First-principles data

Formula & Symmetry & lab value & Functional & Result \\
\hline
FeNi$_{3}$ & P6$_{3}$/mmc & FeNi3 (Pm-3m): ordered moment = 2.75 μB (for Fe, neutron diffraction); FeNi3 (fcc): saturation magnetisation = 1.265 T (300 K) & r2SCAN & largest site-resolved magnetic moment 3.17 Bohr magnetons; volume magnetization μ$_{0M}$ 1.41 T; Fermi-level spin polarization magnitude 60 %; min(E$_{non}$-FM) − E$_{FM}$ 87 meV per magnetic atom \\
CuV$_{2}$S$_{4}$ & F$\bar{4}$3m & - & r2SCAN & largest site-resolved magnetic moment 1.44 Bohr magnetons; volume magnetization μ$_{0M}$ 0.29 T; min(E$_{non}$-FM) − E$_{FM}$ 17 meV per magnetic atom \\
CrSbSiO$_{6}$ & P$\bar{3}$1c & - & r²SCAN+U & largest site-resolved magnetic moment 2.38 Bohr magnetons; volume magnetization μ$_{0M}$ 0.00 T; min(E$_{non}$-FM) − E$_{FM}$ -4.2 meV per magnetic atom \\
Ti$_{4}$VSiB$_{2}$ & I4/mcm & - & r2SCAN & largest site-resolved magnetic moment 1.00 Bohr magnetons; volume magnetization μ$_{0M}$ 0.00 T; Fermi-level spin polarization magnitude 0.00 %; min(E$_{non}$-FM) − E$_{FM}$ -9 meV per magnetic atom \\